Computed values

When the (010) surface plane of MnFeS3 (manganese iron sulfide) [P2_1/m] (film 8.1 angstroms in thickness) is calculated with HSEsol, the highest spin moment of any atom is 3.363 μB.

When O substituting for Cl in CdSnSCl2 [Cmcm] (1 in 12) is calculated with HSE06 hybrid DFT, the calculated largest gap near E_F is 1.700 eV, the calculated E_gap (HOMO-LUMO) is 1.157 eV, the net spin magnetization integrated over the cell is 1 μB and the highest spin moment of any atom is 0.328 μB. In the lab, undoped CdSnSCl2 (orthorhombic) shows a band gap of 2.87 eV.

We ran r2SCAN meta-GGA on Cu2GeS3 [Imm2] and found that its electronic DOS in a window of about ±0.4 eV centered on the Fermi energy is 0.111 states/eV per atom.

When a Pd_Si^{0} center in TiPd5Si (titanium palladium silicide) [P4/mmm] (28-atom supercell, elemental reference states) is calculated with DFT (PBEsol), the formation energy is 3.37 eV.

When a Hf_Al center in gahnite (Al2O4Zn) (1 of 16 replaced) is calculated with HSE06 hybrid DFT, the calculated largest gap near E_F is 5.524 eV and the calculated E_gap (HOMO-LUMO) is 0.000 eV.

When the (11-20) surface plane of Pt-Cu-Al compound Pt4Cu3Al3 [P3m1] (film 8.3 angstroms in thickness) is calculated with r2SCAN meta-GGA, the mean distance to the closest neighbouring atom is 2.483 angstrom, the vertical distance between the film's topmost and bottommost nuclei is 6.437 angstrom and the minimum nearest-neighbour distance is 2.440 angstrom.

When the (11-20) surface plane of CsTlO2 (cesium thallium oxide) [R-3m] (film 3.5 angstroms in thickness) is calculated with DFT (PBEsol), the calculated bandgap energy is 1.65 eV.

We ran MS1 on Sc2Rh6B (scandium rhodium boride) [Fm-3m] (remark: doubtful: it includes the strain energy of another functional's geometry) and found that its enthalpy of formation is -0.79 eV per atom.

When the (100) surface of CdSnO3 [Pnma] (11.2 Å film) is calculated with HSE06 hybrid DFT, the calculated bandgap energy is 2.46 eV. In the lab, bulk CdSnO3 (Pnma) shows a band gap of 3.0 eV (powder).

When the (010) surface plane of La-Ag compound La5Ag4 [C2/m] (film 8.0 angstroms in thickness) is calculated with HSE03, the electron work function is 2.88 eV.

We ran DFT (PBEsol) on the D023 Ag3Mg (100) surface (film 4.1 angstroms in thickness) and found that its E_surf is 1.13 J/m2.

We ran SG4 on a P_Te center (site 2 of 5) in Ge7Se3SnTe5 [Pm] (1 of 10 replaced) and found that its calculated E_gap (HOMO-LUMO) is 0.000 eV.

When the (11-20) surface plane of MgSnO3 (magnesium tin oxide) [R3c] (film 5.3 angstroms in thickness) is calculated with HSEsol, the valence band maximum below the vacuum level is 7.47 eV.

When Mo2S3Se5V2 [Pm] is calculated with PBEsol+DMFT, the largest persistent d-electron local moment in the paramagnet is 0.340 μB and the highest instantaneous on-site magnetic moment of the d electrons is 1.824 μB.

When the (100) surface plane of Hg2ZnO3 (mercury zinc oxide) [Cmc2_1] (film 5.3 angstroms in thickness) is calculated with EV93, the calculated minimum direct band gap is 1.901 eV.

We ran r2SCAN+rVV10 on a 2D form of MnCoTe2 (manganese cobalt telluride) [P-4m2] (N = 2 layers) (remark: doubtful) and found that its electron work function is 4.99 eV.

When HfSe2SnTe2 [C2/m] is calculated with DFT-LDA, the electronic DOS in a window of about ±0.2 eV centered on the Fermi energy is 0.427 states/eV per atom.

We ran LAK on a Ru_Zr^{0} center in Sc-Zr-Ru compound ScZrRu2 [Fm-3m] (32-atom supercell, elemental reference states) (remark: doubtful: it includes the strain energy of another functional's geometry) and found that its formation energy is 2.12 eV.

We ran r2SCAN meta-GGA on a V_In^{0} center (site 3 of 5) in AlAs3In5P3 [P1] (24-atom simulation cell) and found that its mean outward displacement of first-shell atoms from the defect site is -0.215 angstrom and its maximum host-atom displacement is 0.301 angstrom.

When the (11-20) surface plane of Zr3C2 (zirconium carbide) [R-3m] (film 8.3 angstroms in thickness) is calculated with r2SCAN meta-GGA, the electronic DOS in a window of about ±0.2 eV centered on the Fermi energy is 0.564 states/eV per atom.

We ran DFT (PBEsol) on the AsPSr2Zn (110) surface [Cmc2_1] (film 4.1 angstroms in thickness) and found that its CBM depth below vacuum is 2.09 eV.

When Rb2AgFeF6 (rubidium silver iron fluoride) [Fm-3m] is calculated with r2SCAN meta-GGA (remark: not the ground state), the highest spin moment of any atom is 4.230 μB.

When MoVSe4 [Pmma] is calculated with HSE06+D3(BJ), the electronic DOS in a window of about ±0.4 eV centered on the Fermi energy is 0.337 states/eV per atom.

We ran DFT-LDA on the (010) surface plane of Ag2CrGaF8 (silver chromium gallium fluoride) [Cmmm] (film 3.8 angstroms in thickness) (remark: doubtful: it includes the strain energy of another functional's geometry) and found that its E_surf is 0.19 J/m2.

We ran BEEF-vdW on a (100)-oriented film of Pd-Ni compound Pd7Ni5 (roughly 11 Å in thickness, outermost Ni sites occupied by Au) and found that its calculated bandgap energy is 0.00 eV.

When the (001) surface plane of Y-Cu compound YCu4 [I4/mmm] (film 6.7 angstroms in thickness) is calculated with BEEF-vdW, the electron work function is 3.69 eV.

We ran PET-OMat-S (machine-learned potential) on the (100) surface plane of Hf-Pd-Cu compound HfPd5Cu2 [I4/mmm] (film 8.0 angstroms in thickness) and found that its E_surf is 1.65 J/m2.

We ran DFT (PBEsol) on MgLaRhSi2 (magnesium lanthanum rhodium silicide) [I-4m2] and found that its electronic DOS in a window of about ±0.4 eV centered on the Fermi energy is 0.489 states/eV per atom.

We ran r2SCAN+rVV10 on Ti2ZrMoSe8 (titanium zirconium molybdenum selenide) [C2/m] (remark: doubtful: differences from other cells or methods may come from unequal k-meshes, smearings or other settings) and found that its spin polarization near E_F is 49.04 %.

When the (101) surface of MnAl [I41/amd] (9.9 Å film) is calculated with DFT (PBEsol), the net magnetic moment μ is 1.39 μ_B/atom.

When a Mn_Pb center in PbO2 (lead oxide) [Pnma] (1 of 8 replaced) is calculated with DFT-LDA (remark: doubtful: it includes the strain energy of another functional's geometry), the ΔE_sub is -0.79 eV.

When the (001) surface plane of Pd-In compound Pd2In [Pnma] (film 16.5 angstroms in thickness) is calculated with DFT (PBEsol), the E_surf is 1.43 J/m2.